Debye temperature: theory against experiment

Ag (Fm-3m): experiment: 210 K (fcc, at T near the Debye temperature, x-ray diffraction); 226 K (fcc, calorimetric, low-temperature limit); 220 K (approximate, rounded value); 225 K (compiled low-temperature limit) | calculated: DFT (PBE) 212.6 K; DFT-LDA 247.2 K; r2SCAN meta-GGA 220.7 K
cubic Laves phase NbCo2: experiment: 495 K (MgCu2 type, calorimetric, extrapolated to 0 K) | calculated: HSE06 hybrid DFT 512.8 K; DFT (PBEsol) 532.4 K; r2SCAN meta-GGA 443 K
GdNi (Cmcm): experiment: 205 K (CrB type, polycrystal, calorimetric, Debye plus linear term fitted above Curie point, heat capacity fit) | calculated: r2SCAN meta-GGA 190 K
Heusler Pd2HfAl: experiment: 182 K (polycrystal, calorimetric, T³ term of the low-temperature heat capacity) | calculated: DFT (PBEsol) 186 K; r2SCAN meta-GGA 194 K; r2SCAN+rVV10 201 K
CoSbS (Pbca): experiment: 426 K (orthorhombic Pbca, single crystal, calorimetric, heat capacity) | calculated: r2SCAN meta-GGA 453 K
LaCuGa3 (I4mm): experiment: 328 K (powder, calorimetric, heat capacity) | calculated: r2SCAN meta-GGA 327 K
corundum-type Ti2O3 (R-3c): experiment: 689.6 K (α-Al2O3 type (trigonal), single crystal, 300 K, from elastic constants, from Hill average moduli, ultrasonic pulse); 674 K (calorimetric, specific heat) | calculated: DFT-LDA 681 K; PBE0 632 K; DFT (PBEsol) 671 K
monoclinic HfO2: experiment: 484 K (polycrystal, from elastic constants, from sonic-resonance elastic moduli) | calculated: DFT (PBEsol) 471.1 K; DFT (PBE) 452.9 K; MACE-MPA-0 (machine-learned potential) 446.3 K
SrNi5As3 (Cmcm): experiment: 338 K (from the low-temperature heat capacity, on a single crystal); 338.4 K (orthorhombic LaCo5P3-type, calorimetric, low-temperature specific heat) | calculated: r2SCAN meta-GGA 372 K
C49 ZrSi2: experiment: 678 K | calculated: HSE06 hybrid DFT 603.8 K; DFT (PBEsol) 588 K; DFT (PBE) 566.7 K
PdBi2 (I4/mmm): experiment: 136 K (calorimetric, low-temperature specific heat) | calculated: PET-OMAD-S (machine-learned potential) 127 K; PBE+D3(BJ) 158.6 K; DFT (PBEsol) 147.3 K
danburite (CaSi2B2O8): experiment: 723 K (single crystal, from elastic constants, mean sound speed from measured single-crystal elastic constants) | calculated: r2SCAN meta-GGA 724 K
rock-salt RbCl (Fm-3m): experiment: 168 K (rocksalt, calorimetric, low-temperature limit); 165 K; 161 K (NaCl structure, 298 K, from Debye-Waller factors, X-ray/neutron diffraction or Mossbauer); 157 K (NaCl type, 298 K, diffraction, X-ray Debye-Waller factors) | calculated: r2SCAN meta-GGA 174.1 K; DFT-LDA 185.4 K; PBE0 171 K
La7Pd3 (P63mc): experiment: 159 K (hexagonal Th7Fe3-type, calorimetric, heat capacity) | calculated: r2SCAN meta-GGA 133 K
YCo12B6 (R-3m): experiment: 580 K (calorimetric, specific heat) | calculated: r2SCAN meta-GGA 604 K
2H-TaS2 (P63/mmc): experiment: 250 K (calorimetric, low-temperature heat capacity) | calculated: r2SCAN+rVV10 274 K